Calculated properties

Compound & Space group & Case & Theory & Remark & Energy of formation [eV/atom] & measured \\
\hline
PbSrTi2O6 & No. 123 & - & DFT-PBE & - & -2.72 & - \\
LuScAlN3 & No. 44 & - & DFT (LDA) & - & -1.88 & - \\
CrHfCN & No. 123 & - & DFT-PBEsol & - & -0.75 & - \\
Ti3VSi8 & No. 38 & - & DFT-r2SCAN & - & -0.47 & - \\
BeCd2HgTe4 & Pmm2 & - & DFT (LDA) & - & -0.19 & - \\
NaSi & No. 225 & - & DFT-PBE & - & 0.92 & - \\
Ga3As2Sb & Cm & - & PET-OMAD-S (machine-learned potential) & - & -0.23 & - \\
Ga2O3 & R3m & - & BLYP & doubtful: it includes the strain energy of another functional's geometry & -1.82 & Ga2O3 (C2/m): formation enthalpy -1089 kJ/mol, or -2.258 eV/atom (298 K, Kubaschewski thermochemical tables) \\
Ca2SrSnF8 & No. 99 & - & SevenNet-0+D3(BJ) (machine-learned potential) & - & -3.31 & - \\
In6AlSb7 & No. 8 & - & SCAN & doubtful: it includes the strain energy of another functional's geometry & -0.17 & - \\
LaAlO3 & Imma & - & DFT-PBEsol & - & -3.42 & LaAlO3 (perovskite, R-3c): formation enthalpy -1801.6 kJ/mol (298 K) \\
MgSiP2O8 & No. 38 & - & DFT-PBEsol & - & -2.36 & - \\
TiMoTe4 & No. 187 & - & r2SCAN+SOC & doubtful: it includes the strain energy of another functional's geometry & -0.48 & - \\
HfMo2N3 & No. 8 & - & PET-MAD-S 1.6 (machine-learned potential) & - & -0.90 & - \\
Mn2SSe & No. 166 & ferromagnetically ordered & DFT-r2SCAN & doubtful: it includes the strain energy of another functional's geometry & -0.93 & - \\
GaAlS3 & No. 12 & - & DFT-r2SCAN & - & -1.00 & - \\
HfTiNO & R3m & - & DFT-PBE & - & -2.11 & - \\
CuIn2GeO6 & No. 187 & - & DFT-r2SCAN & - & -1.48 & - \\
In4TeSe2S & No. 156 & - & DFT-r2SCAN & doubtful: it includes the strain energy of another functional's geometry & -0.60 & - \\
Ag2CuAl & No. 156 & - & MACE-MPA-0 (machine-learned potential) & - & -0.03 & - \\
NaCaLaBr6 & No. 149 & - & AM05 & - & -2.14 & - \\
CdGeN2 & No. 160 & - & MACE-MPA-0 (machine-learned potential) & - & 0.25 & - \\
L11 CuPt & - & - & MACE-MPA-0 (machine-learned potential) & - & -0.17 & - \\
TiFeTe4 & No. 10 & - & DFT (LDA) & doubtful: it includes the strain energy of another functional's geometry & -0.31 & - \\
Ba2ZrHfO6 & P4/mmm & - & DFT-PBE & doubtful: it includes the strain energy of another functional's geometry & -3.36 & - \\
Mg2ScNbO6 & No. 123 & - & DFT-PBEsol & - & -2.52 & - \\
TaNbS5 & No. 6 & - & PET-OMAD-S (machine-learned potential) & - & -0.68 & - \\
Y2Sc3N5 & C2/m & - & MACE-MPA-0 (machine-learned potential) & - & -1.82 & - \\
InGaAsBi & No. 8 & - & vdW-DF-C09 & - & -0.04 & - \\
MnFeCo2 & No. 123 & - & MACE-MPA-0 (machine-learned potential) & - & -0.04 & - \\
Ge11C & No. 8 & - & DFT (LDA) & doubtful: it includes the strain energy of another functional's geometry & 0.21 & - \\
GaAlP2 & No. 156 & P3m1 ordered phase, 12% dissimilar pairs & DFT-PBE & - & -0.52 & - \\